First-principles data

Task: estimate the r2SCAN meta-GGA result for Fe<sub>2</sub>PdCuSb<sub>2</sub> (No. 99).
Answer: highest magnetic moment on any atom 2.92 μ_B, spontaneous magnetization 0.65 T, unsigned degree of spin polarisation at E<sub>F</sub> 29 % and energetic preference for ferromagnetism over the lowest-lying alternative ordering 13 meV per magnetic atom

Task: estimate the r2SCAN+rVV10 result for CrBrClF (No. 2) (remark: the magnetic order is undecided).
Answer: highest magnetic moment on any atom 2.43 μ_B, spontaneous magnetization 0.42 T and energetic preference for ferromagnetism over the lowest-lying alternative ordering 0.0 meV per magnetic atom

Experimentally, GdBO3 (C2/c) has a saturation moment per atom of 1.32 μB (powder, 2 K, magnetisation saturated in 9 T).
Task: estimate the r2SCAN meta-GGA result for GdBO<sub>3</sub> (No. 62) (remark: the magnetic order is undecided).
Answer: highest magnetic moment on any atom 6.88 μ_B, spontaneous magnetization 0.00 T and energetic preference for ferromagnetism over the lowest-lying alternative ordering 0.0 meV per magnetic atom

Experiment gives NaNiF3 (orthorhombic, Pnma) an ordered moment of 2 μB (for Ni, 4.2 K). Experiment gives NaNiF3 (phase not stated) a saturation moment per atom of 0.0118 μB (in a saturating field, 77 K, weak ferromagnetic moment of canted antiferromagnet).
Task: estimate the r2SCAN meta-GGA result for post-perovskite NaNiF<sub>3</sub>.
Answer: highest magnetic moment on any atom 1.71 μ_B, spontaneous magnetization 0.00 T and energetic preference for ferromagnetism over the lowest-lying alternative ordering -12 meV per magnetic atom

Task: estimate the r2SCAN meta-GGA result for Hf<sub>2</sub>Ti<sub>5</sub>Al<sub>13</sub> (No. 25) (remark: the magnetic order is undecided).
Answer: highest magnetic moment on any atom 0.23 μ_B, spontaneous magnetization 0.00 T, unsigned degree of spin polarisation at E<sub>F</sub> 0.0 % and energetic preference for ferromagnetism over the lowest-lying alternative ordering -1 meV per magnetic atom

Q: What does r2SCAN meta-GGA give for CeGd<sub>2</sub>O<sub>4</sub>Cl (No. 119) (remark: the magnetic order is undecided)?
A: The highest magnetic moment on any atom is 6.80 μ_B, the spontaneous magnetization is 0.00 T, the unsigned degree of spin polarisation at E<sub>F</sub> is 0.0 % and the energetic preference for ferromagnetism over the lowest-lying alternative ordering is -11.5 meV per magnetic atom.

Q: What does r2SCAN meta-GGA give for Sr<sub>3</sub>Pd<sub>2</sub>As<sub>2</sub> (No. 12)?
A: The highest magnetic moment on any atom is 0.03 μ_B, the spontaneous magnetization is 0.04 T and the unsigned degree of spin polarisation at E<sub>F</sub> is 27 %.

Task: estimate the r2SCAN meta-GGA result for PuIr4B4 (P42/n).
Answer: highest magnetic moment on any atom 4.80 μ_B, spontaneous magnetization 0.00 T, unsigned degree of spin polarisation at E<sub>F</sub> 0.0 % and energetic preference for ferromagnetism over the lowest-lying alternative ordering -5 meV per magnetic atom

Task: estimate the r2SCAN meta-GGA result for CaLa (No. 123) (remark: the magnetic order is undecided).
Answer: highest magnetic moment on any atom 0.14 μ_B, spontaneous magnetization 0.03 T, unsigned degree of spin polarisation at E<sub>F</sub> 3 % and energetic preference for ferromagnetism over the lowest-lying alternative ordering 1 meV per magnetic atom

Q: What does r2SCAN meta-GGA give for Y<sub>5</sub>Ni<sub>2</sub>Sn (No. 140)?
A: The highest magnetic moment on any atom is 0.04 μ_B, the spontaneous magnetization is 0.02 T and the unsigned degree of spin polarisation at E<sub>F</sub> is 0.0 %.

Task: estimate the r2SCAN meta-GGA result for Eu<sub>2</sub>NF<sub>2</sub> (No. 164) (remark: the magnetic order is undecided).
Answer: highest magnetic moment on any atom 6.37 μ_B, spontaneous magnetization 1.92 T, unsigned degree of spin polarisation at E<sub>F</sub> 100 % and energetic preference for ferromagnetism over the lowest-lying alternative ordering 1 meV per magnetic atom

Q: What does r2SCAN meta-GGA give for LaEu<sub>2</sub>O<sub>4</sub>Br (No. 166)?
A: The highest magnetic moment on any atom is 5.90 μ_B, the spontaneous magnetization is 0.96 T and the energetic preference for ferromagnetism over the lowest-lying alternative ordering is 1.6 meV per magnetic atom.

Q: What does r2SCAN meta-GGA give for tetragonal Ce1 Co2 Ge2 (I4/mmm)?
A: The highest magnetic moment on any atom is 1.05 μ_B, the spontaneous magnetization is 0.14 T, the unsigned degree of spin polarisation at E<sub>F</sub> is 17 % and the energetic preference for ferromagnetism over the lowest-lying alternative ordering is -29 meV per magnetic atom.

Task: estimate the r2SCAN+rVV10 result for ZrMoRu2 (I4/mmm).
Answer: highest magnetic moment on any atom 0.37 μ_B, spontaneous magnetization 0.00 T, unsigned degree of spin polarisation at E<sub>F</sub> 0.0 % and energetic preference for ferromagnetism over the lowest-lying alternative ordering -11 meV per magnetic atom

Task: estimate the r2SCAN+rVV10 result for LiCe<sub>2</sub>Os (No. 225).
Answer: highest magnetic moment on any atom 0.50 μ_B, spontaneous magnetization 0.15 T, unsigned degree of spin polarisation at E<sub>F</sub> 25 % and energetic preference for ferromagnetism over the lowest-lying alternative ordering 1 meV per magnetic atom

Q: What does r2SCAN+U give for TlMnSbO6 (P312)?
A: The highest magnetic moment on any atom is 2.60 μ_B, the spontaneous magnetization is 0.00 T and the energetic preference for ferromagnetism over the lowest-lying alternative ordering is -1 meV per magnetic atom.

Task: estimate the r2SCAN meta-GGA result for GdNi<sub>2</sub>Ge<sub>2</sub> (No. 139).
Answer: highest magnetic moment on any atom 7.12 μ_B, spontaneous magnetization 0.00 T, unsigned degree of spin polarisation at E<sub>F</sub> 0.0 % and energetic preference for ferromagnetism over the lowest-lying alternative ordering -8 meV per magnetic atom

Q: What does r2SCAN+rVV10 give for MoS<sub>3</sub> (No. 11)?
A: The highest magnetic moment on any atom is 1.11 μ_B, the spontaneous magnetization is 0.00 T and the energetic preference for ferromagnetism over the lowest-lying alternative ordering is -104 meV per magnetic atom.

Task: estimate the r2SCAN+U result for Pb<sub>2</sub>CoNbO<sub>6</sub> (No. 107).
Answer: highest magnetic moment on any atom 2.77 μ_B, spontaneous magnetization 0.00 T and energetic preference for ferromagnetism over the lowest-lying alternative ordering -15 meV per magnetic atom

Task: estimate the r2SCAN+rVV10 result for Cs<sub>2</sub>Ba<sub>6</sub>Pd (No. 164).
Answer: highest magnetic moment on any atom 0.08 μ_B, spontaneous magnetization 0.02 T and energetic preference for ferromagnetism over the lowest-lying alternative ordering 82 meV per magnetic atom

Q: What does r2SCAN+rVV10 give for CeZr3Sb (P4/nmm) (remark: the magnetic order is undecided)?
A: The highest magnetic moment on any atom is 1.26 μ_B, the spontaneous magnetization is 0.00 T, the unsigned degree of spin polarisation at E<sub>F</sub> is 0.0 % and the energetic preference for ferromagnetism over the lowest-lying alternative ordering is -1 meV per magnetic atom.

Task: estimate the r2SCAN meta-GGA result for CoNi<sub>2</sub>Cu<sub>2</sub> (No. 139) (remark: the magnetic order is undecided).
Answer: highest magnetic moment on any atom 2.04 μ_B, spontaneous magnetization 0.00 T, unsigned degree of spin polarisation at E<sub>F</sub> 0.0 % and energetic preference for ferromagnetism over the lowest-lying alternative ordering -2 meV per magnetic atom

Q: What does r2SCAN+rVV10 give for CuZrTe<sub>2</sub> (No. 6)?
A: The highest magnetic moment on any atom is 0.45 μ_B and the unsigned degree of spin polarisation at E<sub>F</sub> is 8 %.

Task: estimate the r2SCAN meta-GGA result for MgTi<sub>2</sub>Rh (No. 129).
Answer: highest magnetic moment on any atom 0.81 μ_B, spontaneous magnetization 0.00 T, unsigned degree of spin polarisation at E<sub>F</sub> 0.0 % and energetic preference for ferromagnetism over the lowest-lying alternative ordering -4 meV per magnetic atom

As measured, SrFe0.5Co0.5O3 (alloy, Pm-3m) has a saturation moment per atom of 0.6 μB.
Task: estimate the r2SCAN+U result for Sr<sub>2</sub>CoFeO<sub>6</sub> (No. 139).
Answer: highest magnetic moment on any atom 3.29 μ_B, spontaneous magnetization 0.72 T and unsigned degree of spin polarisation at E<sub>F</sub> 65 %

Q: What does BEEF-vdW give for ScZrCH (P3m1)?
A: The highest magnetic moment on any atom is 0.12 μ_B, the spontaneous magnetization is 0.17 T and the unsigned degree of spin polarisation at E<sub>F</sub> is 5 %.

Q: What does r2SCAN+U give for FeGaO2Cl2 (P21)?
A: The highest magnetic moment on any atom is 3.76 μ_B, the spontaneous magnetization is 0.00 T and the energetic preference for ferromagnetism over the lowest-lying alternative ordering is -92 meV per magnetic atom.

Task: estimate the r2SCAN meta-GGA result for Ti<sub>5</sub>(CN<sub>2</sub>)N<sub>5</sub> (No. 47) (remark: the magnetic order is undecided).
Answer: highest magnetic moment on any atom 0.12 μ_B, spontaneous magnetization 0.02 T, unsigned degree of spin polarisation at E<sub>F</sub> 11 % and energetic preference for ferromagnetism over the lowest-lying alternative ordering 3 meV per magnetic atom

Task: estimate the r2SCAN meta-GGA result for Sr<sub>2</sub>Pd<sub>2</sub>Tl (No. 71).
Answer: highest magnetic moment on any atom 0.04 μ_B, spontaneous magnetization 0.04 T, unsigned degree of spin polarisation at E<sub>F</sub> 9 % and energetic preference for ferromagnetism over the lowest-lying alternative ordering 6 meV per magnetic atom